Computed values

With DFT-PBEsol, we obtain for TaVO5 (I4mm) (at 2 GPa) a volume of 17 Å³/atom. Experimentally, TaVO5 (Pnma) at ambient pressure has a volume of 16.19 Å³/atom (diffraction).
Calculations on TiAgIr2 (P4/mmm) with DFT-PBEsol yield a formation energy of -0.3 eV/atom.